Task: estimate the r2SCAN meta-GGA result for Mg2RhTaO6 [R3].
Answer: density 6.63 g/cm³, energy above competing phases 36 meV/atom and cohesive energy 5.90 eV/atom

Q: What does HSE06 hybrid DFT give for TaCoGe [F-43m]?
A: The computed least direct gap is 2.29 eV.

In the lab, PON (alloy, I-42d) shows a formation enthalpy of -371.7 kJ/mol (298 K, high-temperature solution calorimetry in sodium molybdate melt).
Task: estimate the r2SCAN meta-GGA result for PON [P2221].
Answer: energy of formation -1.27 eV/atom

Q: What does r2SCAN meta-GGA give for Cs2ZnO2 [Ibam]?
A: The net moment is 0.00 μB/atom.

Task: estimate the DFT (PBE) result for Li2AuGe [F-43m].
Answer: density 7.75 g/cm³, energy above competing phases -41 meV/atom, cohesive energy 2.99 eV/atom and states at Fermi level 0.26 per eV per atom

Q: What does r2SCAN meta-GGA give for the V6O2N (0001) surface [P-31m]?
A: The surface energy is 2.24 J/m2.

Q: What does PET-MAD, on a structure that it relaxed and DFT didn't give for the (001) surface of Pd6InPo2 [I4mm]?
A: The adsorption energy of C by a learned potential, which relaxed the structure is 3.95 eV, the adsorption energy of CO by a learned potential, which relaxed the structure is -0.94 eV and the adsorption energy of C less that of CO by a learned potential, which relaxed the structure is 4.89 eV.

Q: What does r2SCAN+rVV10 give for HgAl2O(BO3)2 [R32]?
A: The density is 4.13 g/cm³, the energy above competing phases is 82 meV/atom and the cohesive energy is 5.90 eV/atom.

Task: estimate the HSE06 hybrid DFT result for calcite-type aluminum orthoborate.
Answer: computed band gap 7.95 eV

Q: What does r2SCAN meta-GGA give for the TaAsSeS (0001) surface [R-3m]?
A: The work function is 5.77 eV.

Q: What does r2SCAN+rVV10 give for Th5N6H2 [R-3m]?
A: The volume is 16.0 Å³/atom.

Task: estimate the r2SCAN meta-GGA result for YScGaBr [P3m1].
Answer: energy of formation -0.79 eV/atom

Q: What does DFT (PBE) give for cobalt dioxide (CoO2) [I4/m] (ISPIN = 1)?
A: The density is 4.68 g/cm³, the cohesive energy is 4.66 eV/atom and the states at Fermi level is 1.43 per eV per atom.

Task: estimate the r2SCAN+rVV10 result for the (001) surface of CaAcTeI3 [P21/m].
Answer: surface energy 0.17 J/m2

Experimentally, LaRu3Si2 (P63/m) has a volume of 16.55 Å³/atom (diffraction).
Q: What does r2SCAN meta-GGA give for LaRu3Si2 [P6/mmm]?
A: The volume is 16.7 Å³/atom.

Q: What does r2SCAN meta-GGA give for BaRhIn3 [Pm-3m]?
A: The density is 7.01 g/cm³, the energy above competing phases is 76 meV/atom, the cohesive energy is 3.46 eV/atom and the states at Fermi level is 0.39 per eV per atom.